{"compound": "orthorhombic BaAsO2I", "space_group": "No. 40", "method": "DD-r²SCANH with spin-orbit coupling", "calculated Eg [eV]": 4.55}
{"compound": "RbZn2Bi2", "space_group": "I4/mmm", "method": "r²SCAN+rVV10", "calculated Eg [eV]": 0.00}
{"compound": "cubic TlCs2Sb", "space_group": "No. 225", "method": "HSE06", "calculated Eg [eV]": 0.59}
{"compound": "tetragonal GaZn2SbN4", "space_group": "No. 82", "method": "HSE06", "calculated Eg [eV]": 1.79}
{"compound": "orthorhombic ZnPtSc", "space_group": "No. 63", "method": "r²SCAN", "calculated Eg [eV]": 0.00}
{"compound": "monoclinic LaBr3Cl2O4", "space_group": "No. 10", "method": "HSE06", "calculated Eg [eV]": 1.42}
{"compound": "monoclinic N3H20Si4Cl3", "space_group": "No. 3", "method": "HSE06", "calculated Eg [eV]": 3.73}
{"compound": "Li5TaSi2O9", "space_group": "P4mm", "method": "G0W0 with spin-orbit coupling", "calculated Eg [eV]": 5.95}
{"compound": "cubic YNaS2", "space_group": "No. 227", "method": "r²SCAN", "calculated Eg [eV]": 2.53, "lab value": "YNaS2 (R-3m): optical gap = 4.01 eV (at room temperature, from photoluminescence excitation spectra, on an Eu-doped single crystal)"}
{"compound": "hexagonal AgI3", "space_group": "No. 187", "method": "r²SCAN", "calculated Eg [eV]": 1.08}
{"compound": "bromide of Millon's base (Hg2NBr)", "method": "HSE06", "calculated Eg [eV]": 2.15}
{"compound": "tetragonal Pd5YP", "space_group": "No. 123", "method": "PBEsol", "calculated Eg [eV]": 0.00}